DFT results

With GGA-PBEsol, we obtain for SrH2 [#225] a cell volume per atom of 16.2 A^3/atom. As measured, SrH2 (Pnma) has a volume of 14.93 Å³/atom (293 K, diffraction).
With optB88-vdW, we obtain for LaYCF [R3m] (1 + 1 superlattice) a cell volume per atom of 17.9 A^3/atom.
With GGA-PBE, we obtain for In2Ga2P2SbAs [#25] (superlattice, 2/2 stacking) a cell volume per atom of 26.6 A^3/atom.
With r²SCAN, we obtain for CdAs2 [I4122] a cell volume per atom of 25.5 A^3/atom.